Computed values

## cubic BAs [F-43m], -2.4% biaxial strain in the (001) plane
GW (G0W0 from PBE) results
theoretical direct gap Eg,dir: 3.980 eV
lab value: unstrained BAs (zinc blende, F-43m): smallest direct gap = 4.12 eV (300 K, spectroscopic ellipsometry)

## α-Ge₃N₄, +4.5% biaxial strain in the (0001) plane
PBE0 results
theoretical direct gap Eg,dir: 3.410 eV

## Ga2AlN3 [P3m1], P3m1 order with 17% unlike pairs
PW91 results
theoretical direct gap Eg,dir: 2.689 eV
lab value: Ga2AlN3 (alloy, P63mc): band gap = 4.09 eV (film, photoluminescence peak)

## ordered Ba₀.₅Sr₀.₅HfO₃ [#123], +1.2% uniaxial strain along [001]
PBEsol results
theoretical direct gap Eg,dir: 3.796 eV

## ordered Cd₀.₅Hg₀.₅Br₂ [#115]
r2SCANh results
theoretical direct gap Eg,dir: 2.754 eV

## zinc-blende CdSe [#216]
PBE0 results
theoretical direct gap Eg,dir: 2.112 eV
lab value: band gap = 1.67 eV (zincblende)

## CuZn2GaS4 [I-42m], +1.5% uniaxial strain along [001]
r2SCANh results
theoretical direct gap Eg,dir: 2.549 eV

## BAlN₂ [#156]
PBEsol0 results
theoretical direct gap Eg,dir: 7.139 eV